{"formula": "ScIn3N4", "sg": "Pm-3m", "case": "+2.4% uniaxial strain along [111]", "xc": "PBE0", "remark": "doubtful: the step to a band edge, which was taken from another method's bands, may not hold here", "calculated VBM–CBM gap [eV]": 1.53}
{"formula": "monoclinic bismuth(III) phosphate", "sg": "P21/c", "case": "on the lattice of BiAsO4", "xc": "B3LYP", "calculated VBM–CBM gap [eV]": 5.31, "experiment": "unstrained BiPO4 (P21/c): band gap = 3.92 eV (powder, diffuse reflectance)"}
{"formula": "CdI2-type magnesium diiodide", "sg": "P-3m1", "case": "+3.38% shear strain between [1-100] and [11-20]", "xc": "GW (G₀W₀@LDA)", "calculated VBM–CBM gap [eV]": 4.96}
{"formula": "orthorhombic stannic oxide", "sg": "Pbcn", "case": "on the lattice of TiO2", "xc": "r²SCAN", "calculated VBM–CBM gap [eV]": 3.62, "experiment": "SnO2 (Pbcn): band gap = 3.74 eV (film, optical transmission)"}
{"formula": "tetragonal hafnium dioxide", "sg": "P42/nmc", "case": "at 4 GPa", "xc": "r²SCAN", "calculated VBM–CBM gap [eV]": 4.73, "experiment": "HfO2 (phase not stated): band gap = 5.6 eV (approximate, gate dielectric)"}
{"formula": "monoclinic titanium tantalum niobium silicide TiTaNbSi6", "sg": "P2", "xc": "DFT-LDA", "calculated VBM–CBM gap [eV]": 0.00}
{"formula": "tetragonal Zr2Ni intermetallic", "sg": "I4/mcm", "xc": "AM05", "calculated VBM–CBM gap [eV]": 0.00, "experiment": "band gap = 0 eV (a metal, no gap)"}
{"formula": "monoclinic ScInGa2Al2N6", "sg": "Cm", "case": "-0.5% biaxial strain in the (100) plane", "xc": "DFT-LDA", "calculated VBM–CBM gap [eV]": 2.02}